DFT results

With revPBE, we obtain for L12 Ag3Mg a mean Fermi velocity of 11.93 10⁵ m/s. With PBEsol+D3, we obtain for SnSi3C2Ge2 [#156] an energy of formation of 0.4 eV per atom. Calculations on Cs2KAlI6 [#225] with r²SCAN yield a density of 3.991 g/cm³, a mean distance to the nearest neighbour of 3.135 Å, a lattice constant a of 12.21 Å and a mean distance from the Al site to its 6 nearest neighbours of 2.766 Å. Calculations on BaCaTi2O6 [#25] with GGA-PBEsol yield an energy of formation of -3.2 eV per atom. With GGA-PBEsol, we obtain for iron arsenide [#62] (on the lattice of FeP) (remark: doubtful) a density of states within about 0.2 eV of the Fermi level of 0.321 states/eV per atom. With r²SCAN, we obtain for Ba2YInSe5 [#36] (+1.5% biaxial strain in the (001) plane) a lattice constant a of 4.353 Å, a lattice constant b of 19.28 Å, a lattice constant c of 13.24 Å, a density of 5.221 g/cm³, a mean distance to the nearest neighbour of 2.817 Å and a shortest distance from Se to its first shell of neighbours of 2.529 Å. Experiment gives Ba2YInSe5 (Cmc21) a = 4.252, b = 18.74, c = 13.271 Å (153 K, diffraction, on the paper's own axes). Calculations on LiNbSe3 [R-3c] with GGA-PBE yield an energy of formation of -0.7 eV per atom. Calculations on tungsten disulfide [#194] (at 1 GPa) with PBE+D3(BJ) yield a theoretical smallest direct gap of 1.855 eV. Experiment gives WS2 (P63/mmc) at ambient pressure a smallest direct gap of 2.0 eV (300 K, A exciton transition energy, exciton binding not added). With DFT-LDA, we obtain for SnZrWTe6 [#156] a density of states within about 0.2 eV of the Fermi level of 0.542 states/eV per atom. Calculations on Sn3SiO8 [#65] (at 10 GPa) with DFT-LDA yield a volume of 10 Å³ per atom. With GW (G0W0@PBE), we obtain for TaVO5 [#6] a theoretical smallest direct gap of 2.846 eV. With GGA-PBEsol, we obtain for Li2NiFeO4 [#119] a density of states within about 0.2 eV of the Fermi level of 0.529 states/eV per atom, a spin polarisation near the Fermi level of -37.00 % and a largest spin moment on one atom of 2.957 μB. Calculations on Nb2VNi9 [P63mc] with GGA-PBE yield an energy of formation of -0.2 eV per atom. Calculations on Ti3Mo3C2O4 [#164] with DFT-LDA (remark: doubtful: it includes the strain energy of another functional's geometry) yield an energy of formation of -1.2 eV per atom. Calculations on MoNbCrN3 [Imm2] with GGA-PBEsol yield a density of states within about 0.2 eV of the Fermi level of 0.459 states/eV per atom, a spin polarisation near the Fermi level of 26.96 % and a largest spin moment on one atom of 2.490 μB. With r²SCAN, we obtain for TiMoN [#160] (remark: doubtful: it includes the strain energy of another functional's geometry) an energy of formation of -0.9 eV per atom. With GGA-PBE, we obtain for Sn2BiTaO6 [#25] (on the lattice of Pb2BiTaO6) a theoretical smallest direct gap of 1.703 eV. With DFT-LDA, we obtain for SrSc2SnO6 [#155] a mean electron mass of 0.40 electron masses. Calculations on α-germanium nitride (-1% biaxial strain in the (10-10) plane) with GGA-PBEsol yield a lattice constant c of 5.892 Å, a density of 5.278 g/cm³, a mean distance to the nearest neighbour of 1.828 Å, a shortest distance from N to its first shell of neighbours of 1.819 Å, a longest distance from N to its first shell of neighbours of 1.849 Å and a strain normal to the (10-10) plane of 0.743 %. Experimentally, unstrained Ge3N4 (α, P31c) has a = 8.196, c = 5.93 Å and a density of 5.25 g/cm³. Calculations on PbZnS2 [P-6m2] with rev-vdW-DF2 yield a volume of 28 Å³ per atom. With PBE+U, we obtain for Sr5Fe2Cr3O14 [P-3m1] a net moment of 0.2 μB per atom. With PBE+D3(BJ), we obtain for CdHg2Te3 [#5] a theoretical band gap of 0.5 eV. With GFN1-xTB (tight binding), we obtain for GeSi4 [#160] (-2% uniaxial strain along [0001]) an energy relative to the unstrained cell of 3.841 meV/atom and a uniaxial stress, positive in tension of -2.741 GPa. With r²SCAN, we obtain for Ca2TiMoO6 [#225] a density of states within about 0.2 eV of the Fermi level of 0.334 states/eV per atom.